First-principles data

crystal	space group	measured	theory	remark	result
triclinic TlSbS2	-	a = 6.123, b = 6.293, c = 11.838 Å (on the paper's own axes)	r²SCAN0	-	lattice parameter a 6.252 Å; unit-cell edge length b 6.484 Å; lattice parameter c 11.860 Å; lattice angle α 100.87 degrees; β 98.19 degrees; angle between the a and b axes 104.13 degrees
half-Heusler HfCoSb	F-43m	-	r²SCANh	-	volume 18.1 Å3/atom
AlB2-type MgB2	P6/mmm	formation enthalpy = -51.5 kJ/mol (calorimetry)	HSE06+D3	-	heat of formation -0.19 eV per atom
P2Se5	P21/c	-	B3LYP	it relaxed far from the starting structure	heat of formation -0.06 eV per atom
tetragonal BaMoO4	-	a = 5.62, c = 12.82 Å (scheelite, X-ray diffraction)	LDA	-	lattice parameter a 5.515 Å; lattice parameter c 12.362 Å
tetragonal WSi2	I4/mmm	volume = 13.48 Å³/atom (diffraction)	MS2	-	volume 13.3 Å3/atom
Na	Im-3m	volume = 39.49 Å³/atom (293 K, diffraction)	r²SCAN0	-	volume 38.0 Å3/atom
rock-salt NaCl	Fm-3m	band gap = 8.5 eV (NaCl structure, approximate value)	r²SCANh	-	computed band gap 6.68 eV
chalcopyrite CuGaSe2	I-42d	volume = 21.76 Å³/atom (293 K, diffraction)	optB88-vdW	-	volume 22.7 Å3/atom
cadmium thiogallate (CdGa2S4)	-	smallest direct gap = 3.25 eV (thiogallate, 300 K, forbidden transition, optical)	HSEsol	-	computed smallest valence-to-conduction band separation at the same k-point 3.30 eV
VOCl	Pmmn	ordered moment = 1.48 μB (orthorhombic, for V, 4 K)	PBE+D3	-	site-resolved spin magnetic moment of V 1.18 μB
Bi7O5F11	C2	band gap = 4.05 eV (UV-vis diffuse reflectance)	HSE06, corrected for spin-orbit coupling	it relaxed far from the starting structure	computed smallest valence-to-conduction band separation at the same k-point 4.78 eV